tetragonal K2NaI3 (I4/mmm, tetragonal) was studied in DFT (r2SCAN), where its average volume per atom equals 41.2 Å³/atom. FeSi-type OsSi was studied in PET-MAD-S 1.6 (machine-learned potential), where its average volume per atom equals 13.4 Å³/atom. Measurements on it find a volume of 13.22 Å³/atom (diffraction). Within DFT (r2SCAN), hexagonal Ir2Si (P-62m, hexagonal) is found to have an average volume per atom of 13.9 Å³/atom. Within PBEsol0+SOC, trigonal CdSrO2 (P3121, trigonal) is found to have an average volume per atom of 17.3 Å³/atom. Within PET-OMat-S (machine-learned potential), rhombohedral Cd5S2Te3 (R3m, rhombohedral) is found to have an average volume per atom of 32.1 Å³/atom. Within DFT (r2SCAN), tetragonal Al6As5Sb (P-4m2, tetragonal) (at p = 2 GPa) is found to have an average volume per atom of 23.3 Å³/atom. Within MACE-MPA-0 (machine-learned potential), BaCa2SrTaNbO9 (P3m1) is found to have an average volume per atom of 16.2 Å³/atom. Within rMS-RPBEl, monoclinic AgLa3O6 (P2/m, monoclinic) is found to have an average volume per atom of 15.8 Å³/atom. Within rVV10, monoclinic Hg3As2I2 (C2/m, monoclinic) is found to have an average volume per atom of 32.7 Å³/atom. orthorhombic AlWS4 (Cmmm, orthorhombic) was studied in r²SCAN-L, where its average volume per atom equals 19.0 Å³/atom. rhombohedral KNa4H5 (R-3m, rhombohedral) was studied in DFT (LDA), where its average volume per atom equals 13.9 Å³/atom. Within SG4, AlB4N5 (I-4m2) is found to have an average volume per atom of 6.6 Å³/atom. rhombohedral AlGa4NSb4 (R3m, rhombohedral) was studied in DFT (r2SCAN), where its average volume per atom equals 25.6 Å³/atom. Within optPBE-vdW, HfSn2 (I4/mcm) is found to have an average volume per atom of 26.2 Å³/atom. Within SevenNet-l3i5 (machine-learned potential), cubic ZrZn6O8 (Fm-3m, cubic) is found to have an average volume per atom of 11.3 Å³/atom. Within DFT-PBEsol, cubic WV6Ge (Pm-3, cubic) is found to have an average volume per atom of 13.4 Å³/atom. Within WC, ZrW2Si6 (C222) is found to have an average volume per atom of 14.3 Å³/atom. Within PET-MAD-S 1.6 (machine-learned potential), tetragonal AlInMgSe4 (I-4, tetragonal) is found to have an average volume per atom of 27.4 Å³/atom. Within DFT (r2SCAN), Zr5Te (Cmmm) (at 8 GPa) is found to have an average volume per atom of 21.0 Å³/atom. KSbTe2 (R-3m) was studied in DFT (r2SCAN), where its average volume per atom equals 35.9 Å³/atom. Within DFT (r2SCAN), trigonal Hf2N2S (P-3m1, trigonal) (under uniaxial strain of +2.25% in the [0001] direction) is found to have an average volume per atom of 14.3 Å³/atom. CsCl-type ZrRu was studied in WC, where its average volume per atom equals 17.0 Å³/atom. In experiments on it, the volume is 17.16 Å³/atom (diffraction). monoclinic ThCs2Rb2O4 (C2/m, monoclinic) was studied in SevenNet-l3i5 (machine-learned potential), where its average volume per atom equals 26.8 Å³/atom. BaCaPtO3 (C2/m) was studied in MACE-MPA-0 (machine-learned potential), where its average volume per atom equals 16.0 Å³/atom. orthorhombic Sn3FeCo2 (Cmmm, orthorhombic) was studied in SevenNet-0 (machine-learned potential) (remark: not the ground state), where its average volume per atom equals 17.4 Å³/atom. tetragonal CdNaKSe2 (I-4m2, tetragonal) was studied in DFT-PBEsol, where its average volume per atom equals 27.4 Å³/atom. trigonal Bi2MgO6 (P-31m, trigonal) was studied in SevenNet-0 (machine-learned potential), where its average volume per atom equals 13.5 Å³/atom. Within r²SCAN+D4, AlCu (P6/mmm) (+1.2% uniaxial strain along [1-100]) is found to have an average volume per atom of 14.8 Å³/atom. In experiments on unstrained AlCu (C2/m), the volume is 14.03 Å³/atom (diffraction). tetragonal Al2GaInP4 (P-42m, tetragonal) was studied in DFT (r2SCAN), where its average volume per atom equals 21.6 Å³/atom. Within DFT (r2SCAN), MgHf3N4 (Pm-3m) is found to have an average volume per atom of 11.2 Å³/atom. orthorhombic InPdHf (Cmcm, orthorhombic) was studied in DFT (r2SCAN), where its average volume per atom equals 19.0 Å³/atom. hexagonal AlNaAsH (P63mc, hexagonal) (under uniaxial strain of -1% in the [11-20] direction) was studied in WC, where its average volume per atom equals 18.4 Å³/atom.